Simulation summary

[PBEsol] tetragonal MgInSnSb in P4mm, no. 99, +0.75% uniaxial deformation along [001] (remark: doubtful): density of states within about 0.2 eV of the Fermi energy = 0.423 states/eV per atom, mean carrier speed at the Fermi energy = 9.367 10⁵ m/s
[SCAN] monoclinic C3H6CrN2O6 in P2_1/m, no. 11, under 0.5 GPa: calculated minimum vertical band gap = 1.487 eV
[PBEsol] orthorhombic Zr4IrRhCo2 in Amm2, no. 38: length of lattice vector a = 4.230 Å, b lattice parameter = 3.303 Å, lattice parameter c = 19.33 Å, density ρ = 9.563 g/cm³, mean nearest-neighbor separation = 2.689 Å
[vdW-DF] trigonal InAl3Sb3As in P3m1, no. 156 (remark: doubtful: it includes the strain energy of another functional's geometry): formation enthalpy = -0.27 eV/atom
[PBEsol] monoclinic BaSiSb2O8 in C2/m, no. 12: electron effective mass m* = 0.42 mₑ
[r2SCAN+SOC] B2 FeAl: calculated band gap = 0.00 eV [experimental value: band gap = 0 eV (metallic, no gap)]
[PBEsol] tetragonal Ni3AlGe2 in P4/mmm, no. 123, under 2.5 GPa: density of states within about 0.2 eV of the Fermi energy = 0.387 states/eV per atom
[N12] tetragonal Fe2Co2Al3Si in P4/mmm, no. 123, P4/mmm ordering, 17% unlike pairs (remark: doubtful: it includes the strain energy of another functional's geometry): total energy minus that of the P4/mmm configuration in which 8% of pairs are unlike = 32.92 meV per atom
[PBEsol] monoclinic MgCd3Zn2O6 in Cm, no. 8 (remark: doubtful: the gap is so narrow that the bands may be inverted): electron effective mass m* = 0.09 mₑ
[rev-vdW-DF2] Hf6VSb2 in P-62m, at 6 GPa: calculated band gap = 0.00 eV
[rVV10] triclinic Ti4Se6TeS in P1, no. 1: volume per atom = 23.0 Å³/atom
[HSE06+D3(BJ)] 1T-SnSe2 in P-3m1, no. 164: Debye temperature (elastic) = 225.3 K [experimental value: Debye temperature = 180 K (1T, CdI2-type, powder, calorimetric, low-temperature heat capacity)]
[HSE06] monoclinic Pb4Cd2Se3Te3 in Cm, no. 8, under 1.5 GPa: volume per atom = 28.8 Å³/atom
[MACE-MPA-0 (machine-learned potential)] trigonal Fe3Co4Pt3 in P3m1, no. 156: lowest q = 0 optical phonon frequency ν_opt (minus sign if imaginary) = 28.20 1/cm
[LDA] ScAlCl6, nanosheet: calculated minimum vertical band gap = 3.675 eV
[LDA] potarite (PdHg): density of states within about 0.2 eV of the Fermi energy = 0.266 states/eV per atom, mean carrier speed at the Fermi energy = 10.11 10⁵ m/s
[r2SCAN] monoclinic SrCaTeO5 in Cm, no. 8: volume per atom = 15.8 Å³/atom
[N12] monoclinic ReAu3Cu in C2/c, no. 15, ε_biax = -1% in the (100) plane: magnetic moment per atom = 0.18 μB per atom
[PBEsol] monoclinic Sr3IrC3P2N in Pm, no. 6 (remark: without LO-TO splitting): highest-frequency Γ mode without LO–TO splitting = 1777 1/cm
[LDA] tetragonal V3Ru2 in P4/mmm, no. 123: density of states within about 0.2 eV of the Fermi energy = 1.125 states/eV per atom
[HSE06] rhombohedral GeSnO3 in R3m, no. 160 (remark: doubtful: two programs disagree under PBEsol): volume per atom = 13.6 Å³/atom
[r2SCAN] cubic Pd7Cd in Fm-3m, no. 225: volume per atom = 15.4 Å³/atom
[MACE-MPA-0 (machine-learned potential)] SbN3 in R3: formation enthalpy = 0.97 eV/atom
[r2SCAN] rhombohedral Ga4In3P5As2 in R3m, no. 160, (0001) in-plane biaxial strain of +3%, no out-of-plane cell relaxation: mean nearest-neighbor separation = 2.461 Å, min. P–1NN distance = 2.375 Å, distance from P to its farthest first-shell neighbor = 2.583 Å
[PBEsol] tetragonal PtS in P4_2/m, no. 84, ε_biax = -1% in the (100) plane: E(ε) − E(0) = 2.371 meV per atom, average in-plane stress (tensile positive) = -2.229 GPa
[SevenNet-l3i5 (machine-learned potential)] tetragonal TaCrIr6 in P4/mmm, no. 123: bulk elastic modulus = 323 GPa
[PBEsol] tetragonal TiCoCu in I4mm, no. 107, ε_biax = +1.6% in the (001) plane: length of lattice vector a = 3.081 Å, lattice parameter c = 7.893 Å, density ρ = 7.549 g/cm³, mean nearest-neighbor separation = 2.507 Å, min. Ti–1NN distance = 2.487 Å, distance from Ti to its farthest first-shell neighbor = 3.081 Å
[SCAN+rVV10] tetragonal Cs3FeSe4 in I4/mmm, no. 139 (remark: not the ground state): calculated band gap = 0.19 eV
[r2SCAN+rVV10] monoclinic GeBiSbSe4 in Pm, no. 6, Pm ordering, 56% unlike pairs: density ρ = 6.380 g/cm³, mean nearest-neighbor separation = 2.745 Å, length of lattice vector a = 6.978 Å, b lattice parameter = 4.029 Å, lattice parameter c = 13.53 Å, conventional-cell β = 100.1 degrees
[HSE06] monoclinic La3In4Ge2 in C2/m, no. 12, ε_biax = +1.5% in the (001) plane: density of states within about 0.2 eV of the Fermi energy = 0.314 states/eV per atom, E(ε) − E(0) = 5.981 meV per atom, average in-plane stress (tensile positive) = 2.212 GPa
[HSE06] theta-Al2O3 in C2/m, +1.2% uniaxial strain along [100]: calculated band gap = 6.56 eV [experimental value: unstrained Al2O3 (θ, C2/m): band gap = 7.4 eV]
[r2SCAN] orthorhombic BaCr2O4 in Imma, no. 74 (remark: not the ground state): density ρ = 5.458 g/cm³, mean nearest-neighbor separation = 2.098 Å, length of lattice vector a = 6.437 Å, b lattice parameter = 6.439 Å, lattice parameter c = 8.962 Å, mean distance between the chromium site and the 6 closest atoms = 2.053 Å [experimental value: BaCr2O4 (orthorhombic): density = 4.9 g/cm³]